Computed values

## YAu2 in I4/mmm, cell parameters taken from HfAu2
DFT-LDA results
near-Fermi-level density of states (DOS, window half-width ≈ 0.2 eV): 0.324 states/eV per atom
Fermi velocity averaged over the Fermi surface: 7.052 10⁵ m/s
modulus of rigidity (Hill average): 64.66 GPa
Hill-averaged Young's modulus: 176.7 GPa
elastic tensor component C11: 249.3 GPa
elastic tensor component C12: 215.6 GPa

## Ta4CoSi in I422, -0.8% uniaxial deformation along [110]
HSE06 hybrid DFT results
theoretical energy band gap: 0.00 eV

## ZrNi6Al in P4/mmm, (110) biaxial strain, ε = +3%
vdW-DF-cx results
near-Fermi-level density of states (DOS, window half-width ≈ 0.2 eV): 0.784 states/eV per atom

## SrZn2O3 in Immm
vdW-DF2 results
electron band mass: 0.25 m₀

## BaLuO6Br in P312, under 9 GPa
r2SCAN meta-GGA results
theoretical smallest direct gap: 1.778 eV

## face-centered cubic Pt, +3% uniaxial deformation along [001]
HISS results
average volume per atom: 15.1 Å3/atom
observed: unstrained Pt (Fm-3m): volume = 15.08 Å³/atom (diffraction)

## PtCo2Cu3 in P-6m2
HSE06 hybrid DFT results
lowest optical phonon frequency at Γ (imaginary shown as negative): -67.33 cm-1

## IrPdO4 in Cmmm, (001) biaxial strain, ε = +2.25%
HSE06 hybrid DFT results
near-Fermi-level density of states (DOS, window half-width ≈ 0.2 eV): 0.122 states/eV per atom
spin polarisation of the electronic states near the Fermi level: -25.73 %
maximum site-projected spin moment: 0.605 μB
total energy per atom referenced to zero strain: 13.44 meV atom⁻¹
average in-plane stress (tensile positive): 8.797 GPa

## AgCuAl2 in P6_3mc
r2SCAN meta-GGA results
average volume per atom: 15.3 Å3/atom

## Pt3Si in Pm-3m
DFT (PBEsol) results
average volume per atom: 14.5 Å3/atom

## face-centered cubic Au, +1% uniaxial deformation along [110]
HSE06 hybrid DFT results
theoretical energy band gap: 0.00 eV
observed: unstrained Au (Fm-3m): band gap = 0 eV (a metal, no gap)

## CuInAu2Sn2 in R3m
MACE-MPA-0 (machine-learned potential) results
formation energy from the elements: -0.10 eV atom⁻¹

## Li2SrSe2 in P-3m1
WC results
theoretical energy band gap: 3.08 eV

## ordered Ba1.5Sr0.5HfS4 in C2
DFT (PBEsol) results
incompressibility: 32 GPa

## CsTiO6Br in P312
r2SCAN+D3(BJ) results
electron band mass: 0.78 m₀

## Pd7Ni in Fm-3m
HISS results
lowest optical phonon frequency at Γ (imaginary shown as negative): 79.26 cm-1

## kesterite CuAgZnSnS4
r2SCAN meta-GGA results
remark: without LO-TO splitting
highest Γ-point phonon frequency: 335 cm-1

## AgRhSe2 in R-3m
r2SCAN meta-GGA results
theoretical density: 7.873 g cm⁻³
average nearest-neighbor distance ⟨dNN⟩: 2.610 Å
lattice parameter a: 3.679 Å
unit-cell edge length c: 19.90 Å
average Ag-site bond length (6 nearest neighbors): 2.899 Å

## Cs3ZnF6 in P-1
vdW-DF3-opt1 results
formation energy from the elements: -2.53 eV atom⁻¹

## Be3PbS3Se in P3m1
BLYP+U results
remark: doubtful: the gap is so narrow that the bands may be inverted
electron band mass: 0.97 m₀

## CoSn2 in Fm-3m
PET-OMAD-S (machine-learned potential) results
incompressibility: 102 GPa

## Co4AgRuAl4 in P2/m
HSEsol results
magnetization M: 0.78 μB/atom

## LuGa3Al2P6 in P3m1
DFT (PBEsol) results
formation energy from the elements: -0.51 eV atom⁻¹

## Ta5Nb in Cmmm
r2SCAN+SOC results
near-Fermi-level density of states (DOS, window half-width ≈ 0.2 eV): 1.318 states/eV per atom

## TiNi5P in P4/mmm
HISS results
average volume per atom: 11.3 Å3/atom

## Cs3Tl2InO6 in C2/m
MACE-MPA-0+D3(BJ) (machine-learned potential) results
incompressibility: 78 GPa

## NaAlPoTe in Ima2
r2SCAN meta-GGA results
static εr: 20.1

## Ba2CrVSO5 in I4mm
AM05 results
remark: not the ground state
maximum site-projected spin moment: 2.671 μB

## PoAlGaS4 in I-4
PET-MAD-S 1.6 (machine-learned potential) results
average volume per atom: 24.5 Å3/atom

## Sc2ZrN3 in P-3m1
HSE06 hybrid DFT results
theoretical energy band gap: 0.00 eV

## cubic TiS2 in Fd-3m, (110) biaxial strain, ε = -1.5%
PBEsol0 results
total energy per atom referenced to zero strain: 3.937 meV atom⁻¹
average in-plane stress (tensile positive): -2.161 GPa

## NiAs-type MgTe
PBEsol on HSE06 bands + spin-orbit coupling results
directionally averaged electron mobility at room temperature: 188.4 cm² V⁻¹ s⁻¹
μe,ab (300 K): 176.2 cm² V⁻¹ s⁻¹
μe,∥c (300 K): 212.9 cm² V⁻¹ s⁻¹
Tr(μh)/3 at room temperature: 48.18 cm² V⁻¹ s⁻¹
hole mobility perpendicular to the c axis at room temperature: 22.75 cm² V⁻¹ s⁻¹
hole mobility along the c axis at room temperature: 99.04 cm² V⁻¹ s⁻¹